Calculated properties

According to PBE+D3(BJ), Pb9TiO11 (space group P4) (-1.5% biaxial strain in the (001) plane) has an a-axis length of 8.943 angstrom, a c-axis length of 4.888 angstrom, a mass per unit volume of 8.872 g/cm^3, a ⟨d_NN⟩ of 2.199 angstrom, a shortest bond length from Pb to its first coordination sphere of 2.309 angstrom and a longest Pb bond length in the first coordination shell of 2.412 angstrom.
At the PBE level, NbOSe (space group Cmmm) shows an a-axis length of 6.774 angstrom, a cell length b of 9.187 angstrom, a c-axis length of 3.246 angstrom, a mass per unit volume of 6.177 g/cm^3 and a ⟨d_NN⟩ of 2.240 angstrom.
At the PBE level, ordered Sr0.5Ca0.5TiO3 (space group P4/mmm) shows an a-axis length of 3.912 angstrom, a c-axis length of 7.820 angstrom, a mass per unit volume of 4.433 g/cm^3, a ⟨d_NN⟩ of 2.109 angstrom, a shortest bond length from O to its first coordination sphere of 1.929 angstrom and a longest O bond length in the first coordination shell of 1.981 angstrom.
At the PBEsol level, ordered Sr0.5Ba0.5TiO3 (space group P4/mmm) (-2% biaxial strain in the (001) plane) shows an a-axis length of 3.853 angstrom, a c-axis length of 7.966 angstrom, a mass per unit volume of 5.851 g/cm^3, a ⟨d_NN⟩ of 2.099 angstrom, a shortest bond length from Ba to its first coordination sphere of 2.724 angstrom and a longest Ba bond length in the first coordination shell of 2.815 angstrom.
At the rVV10 level, 1T-ZrTe2 (space group P-3m1) shows an a-axis length of 4.017 angstrom, a c-axis length of 6.726 angstrom, a mass per unit volume of 6.121 g/cm^3, a ⟨d_NN⟩ of 2.937 angstrom and a closest interatomic contact involving zirconium of 2.937 angstrom. As measured, ZrTe2 (P-3m1) has a = 3.952 Å (CdI2 type) and a density of 6.38 g/cm³.
According to r2SCAN, Ga4Br7 (space group R-3m) (+0.75% biaxial strain in the (0001) plane) has an a-axis length of 7.418 angstrom, a c-axis length of 44.86 angstrom, a mass per unit volume of 3.907 g/cm^3, a ⟨d_NN⟩ of 2.568 angstrom, a shortest bond length from Br to its first coordination sphere of 2.327 angstrom and a longest Br bond length in the first coordination shell of 2.551 angstrom.
At the PBE level, ordered In0.5Al0.5Sb (space group P-4m2) (-1.5% biaxial strain in the (001) plane) shows an a-axis length of 4.473 angstrom, a c-axis length of 6.512 angstrom, a mass per unit volume of 4.910 g/cm^3, a ⟨d_NN⟩ of 2.735 angstrom, a shortest bond length from Al to its first coordination sphere of 2.701 angstrom and a longest Al bond length in the first coordination shell of 2.701 angstrom.
According to PBEsol, MgCdZn2O4 (space group P3m1) (+2% biaxial strain in the (11-20) plane) has an a-axis length of 3.346 angstrom, a c-axis length of 11.05 angstrom, a mass per unit volume of 5.250 g/cm^3, a ⟨d_NN⟩ of 2.004 angstrom, a shortest bond length from Mg to its first coordination sphere of 1.975 angstrom and a longest Mg bond length in the first coordination shell of 2.012 angstrom.
At the PBE level, MoNbAl4 (space group P2) (at 2.5 GPa) shows an a-axis length of 4.907 angstrom, a cell length b of 6.888 angstrom, a c-axis length of 8.475 angstrom, a mass per unit volume of 5.161 g/cm^3, a ⟨d_NN⟩ of 2.645 angstrom and a shortest bond length from Mo to its first coordination sphere of 2.619 angstrom.
According to PBE, Ba2ZrTiO6 (space group Amm2) (+1% uniaxial strain along [100]) has an a-axis length of 8.249 angstrom, a cell length b of 5.916 angstrom, a c-axis length of 5.959 angstrom, a mass per unit volume of 5.822 g/cm^3, a ⟨d_NN⟩ of 2.147 angstrom and a shortest bond length from Ti to its first coordination sphere of 1.843 angstrom.
According to PBEsol, Pb2SnTiO6 (space group P4/mmm) (at 6 GPa) has an a-axis length of 3.967 angstrom, a c-axis length of 7.886 angstrom, a mass per unit volume of 9.058 g/cm^3, a ⟨d_NN⟩ of 2.110 angstrom, a shortest bond length from Pb to its first coordination sphere of 2.744 angstrom and a longest Pb bond length in the first coordination shell of 2.850 angstrom.
According to PBEsol, HfSnS4 (space group Cmmm) has an a-axis length of 8.457 angstrom, a cell length b of 8.591 angstrom, a c-axis length of 3.724 angstrom, a mass per unit volume of 5.223 g/cm^3 and a ⟨d_NN⟩ of 2.501 angstrom.
At the PBEsol level, MoGeSi (space group I4mm) (+1.5% biaxial strain in the (001) plane) shows an a-axis length of 3.294 angstrom, a c-axis length of 7.962 angstrom, a mass per unit volume of 7.561 g/cm^3, a ⟨d_NN⟩ of 2.615 angstrom, a shortest bond length from Mo to its first coordination sphere of 2.647 angstrom and a longest Mo bond length in the first coordination shell of 2.716 angstrom.
According to PBE, Ge3Si3N8 (space group Imm2) has an a-axis length of 5.681 angstrom, a cell length b of 5.705 angstrom, a c-axis length of 8.054 angstrom, a mass per unit volume of 5.270 g/cm^3, a ⟨d_NN⟩ of 1.870 angstrom and a shortest bond length from N to its first coordination sphere of 1.805 angstrom.
At the PBE level, ordered Ta0.375Nb0.625N (space group Imm2) (-1.2% uniaxial strain along [001]) shows an a-axis length of 2.990 angstrom, a cell length b of 22.41 angstrom, a c-axis length of 5.095 angstrom, a mass per unit volume of 10.89 g/cm^3, a ⟨d_NN⟩ of 2.198 angstrom and a shortest bond length from Nb to its first coordination sphere of 2.204 angstrom.
At the PBE level, a 2D sheet of SnMoS4 shows an a-axis length of 3.346 angstrom, a cell length b of 6.312 angstrom, a ⟨d_NN⟩ of 2.458 angstrom and a geometric thickness (center to center of the outermost atoms) of 3.138 angstrom.
According to PBE, Ti2CN (space group R-3m) (-2.4% uniaxial strain along [1-100]) has an a-axis length of 2.982 angstrom, a c-axis length of 14.97 angstrom, a mass per unit volume of 5.187 g/cm^3, a ⟨d_NN⟩ of 2.117 angstrom, a shortest bond length from Ti to its first coordination sphere of 2.115 angstrom and a longest Ti bond length in the first coordination shell of 2.154 angstrom.
According to r2SCAN, TiW4Ru5 (space group P4/mmm) (+0.8% biaxial strain in the (001) plane) has an a-axis length of 2.892 angstrom, a c-axis length of 17.75 angstrom, a mass per unit volume of 14.41 g/cm^3, a ⟨d_NN⟩ of 2.692 angstrom, a shortest bond length from W to its first coordination sphere of 2.730 angstrom and a longest W bond length in the first coordination shell of 2.892 angstrom.
According to r2SCAN, Hf3Nb3C4 (space group P3m1) (at 5 GPa) has an a-axis length of 3.202 angstrom, a c-axis length of 15.62 angstrom, a mass per unit volume of 10.32 g/cm^3, a ⟨d_NN⟩ of 2.190 angstrom, a shortest bond length from C to its first coordination sphere of 2.136 angstrom and a longest C bond length in the first coordination shell of 2.319 angstrom.
According to PBEsol, ordered Ta0.5Nb0.5HfSi2 (space group Pmmm) has an a-axis length of 3.673 angstrom, a cell length b of 4.656 angstrom, a c-axis length of 7.574 angstrom, a mass per unit volume of 9.526 g/cm^3 and a ⟨d_NN⟩ of 2.620 angstrom.
According to PBE, Nb2VFe9 (space group P63mc) has an a-axis length of 4.741 angstrom and a c-axis length of 15.46 angstrom.
According to r2SCAN, Cs2MnTe2 (space group Ibam) has an a-axis length of 7.997 angstrom, a cell length b of 15.43 angstrom, a c-axis length of 7.269 angstrom, a mass per unit volume of 4.265 g/cm^3 and a ⟨d_NN⟩ of 3.225 angstrom. When it is measured, a = 7.963, b = 15.198, c = 7.139 Å (diffraction, on the paper's own axes).
At the PBE+D3(BJ) level, TiReS3Se (space group P3m1) (-1% biaxial strain in the (0001) plane) shows an a-axis length of 3.254 angstrom, a c-axis length of 23.45 angstrom, a mass per unit volume of 6.320 g/cm^3, a ⟨d_NN⟩ of 2.419 angstrom, a shortest bond length from Ti to its first coordination sphere of 2.392 angstrom and a longest Ti bond length in the first coordination shell of 2.531 angstrom.
According to PBEsol, anti-CdI2-type W2C (+0.8% biaxial strain in the (0001) plane) has an a-axis length of 3.056 angstrom, a c-axis length of 4.612 angstrom, a mass per unit volume of 16.90 g/cm^3, a ⟨d_NN⟩ of 2.117 angstrom, a shortest bond length from W to its first coordination sphere of 2.117 angstrom and a longest W bond length in the first coordination shell of 2.117 angstrom. In experiments on unstrained W2C (Mo2C type, P-3m1), the density is 17.34 g/cm³ (x-ray). In experiments on unstrained W2C (α, C6 type, P-3m1), a = 3.001, c = 4.728 Å (at 33.3 at.% C).
At the r2SCAN level, Y2AlSi2 (space group Immm) (+4.5% uniaxial strain along [010]) shows an a-axis length of 4.035 angstrom, a cell length b of 5.955 angstrom, a c-axis length of 8.668 angstrom, a mass per unit volume of 4.161 g/cm^3, a ⟨d_NN⟩ of 2.722 angstrom and a shortest bond length from Al to its first coordination sphere of 2.666 angstrom. In the lab, Y2AlSi2 (Immm) shows a = 4.05, b = 5.748, c = 8.663 Å (single crystal, single-crystal X-ray diffraction, on the paper's own axes).
At the r2SCAN level, ZrTaSi2 (space group Pmm2) (at 2.5 GPa) shows an a-axis length of 4.700 angstrom, a cell length b of 7.563 angstrom, a c-axis length of 7.417 angstrom, a mass per unit volume of 8.274 g/cm^3, a ⟨d_NN⟩ of 2.614 angstrom and an average Zr-site bond length (12 nearest neighbors) of 2.902 angstrom.
According to PBE, ordered W0.5Mo0.5O3 (space group P21/m) (at 12 GPa) has an a-axis length of 6.517 angstrom, a cell length b of 5.232 angstrom, a c-axis length of 6.517 angstrom, a mass per unit volume of 5.863 g/cm^3, a ⟨d_NN⟩ of 1.799 angstrom and a longest O bond length in the first coordination shell of 1.880 angstrom.
At the PBE level, ZnSiPBi (space group R3m) (at 2 GPa) shows an a-axis length of 3.999 angstrom, a c-axis length of 20.96 angstrom, a mass per unit volume of 5.723 g/cm^3, a ⟨d_NN⟩ of 2.428 angstrom, a shortest bond length from P to its first coordination sphere of 2.322 angstrom and a longest P bond length in the first coordination shell of 2.403 angstrom.
At the PBEsol level, Nb4AlTe8 (space group F-43m) (+3% biaxial strain in the (111) plane) shows an a-axis length of 11.20 angstrom, a mass per unit volume of 6.720 g/cm^3, a ⟨d_NN⟩ of 2.690 angstrom, a shortest bond length from Te to its first coordination sphere of 2.642 angstrom, a longest Te bond length in the first coordination shell of 3.011 angstrom and a strain along the (111) plane normal of -2.390 %.
According to PBE, Mn2Fe3Ni5 (space group P2/m) (-3% biaxial strain in the (001) plane) has an a-axis length of 6.055 angstrom, a cell length b of 2.520 angstrom, a c-axis length of 7.638 angstrom, a mass per unit volume of 8.453 g/cm^3, a ⟨d_NN⟩ of 2.485 angstrom and a shortest bond length from Ni to its first coordination sphere of 2.476 angstrom.
At the PBE level, wurtzite CdTe (started as wurtzite) shows an a-axis length of 4.658 angstrom, a c-axis length of 7.639 angstrom, a mass per unit volume of 5.552 g/cm^3, a ⟨d_NN⟩ of 2.855 angstrom and a closest interatomic contact involving cadmium of 2.855 angstrom. Experimentally, CdTe (P63mc) has a = 4.57, c = 7.47 Å and a density of 5.9 g/cm³ (wurtzite, 300 K).
According to r2SCAN, TiTaCSi (space group R3m) (at 6 GPa) has an a-axis length of 3.037 angstrom, a c-axis length of 19.72 angstrom, a mass per unit volume of 8.504 g/cm^3 and a ⟨d_NN⟩ of 2.264 angstrom.